DFT results

crystal	space group	system	theory	remark	formation energy [eV/atom]	measured
GaIn3As4	Pm-3m, No. 221	-	MACE-MPA-0 (machine-learned potential)	-	-0.02	-
ZrHf3S2Se6	Pm, No. 6	ultrathin sheet, layer number N = 1	LDA	doubtful: it includes the strain energy of another functional's geometry	-1.36	-
Ni3Nb	P63/mmc, No. 194	-	mBEEF	-	-0.28	Ni3Nb (Pmmn): formation enthalpy -130 kJ/mol (give or take 0.049, by calorimetry)
MnIrCl6	C2	-	rev-vdW-DF2	-	-0.86	-
NiZr6Ge2	P-62m, No. 189	-	OFR2	doubtful: it includes the strain energy of another functional's geometry	-0.60	-
Al4ZnNi	I41/amd, No. 141	-	GGA-PBEsol	-	-0.24	-
Ti2TaO6	P-31m, No. 162	-	GGA-PBEsol	-	-2.99	-
Ti5Te	Cmmm, No. 65	-	r²SCAN+SOC	-	-0.22	-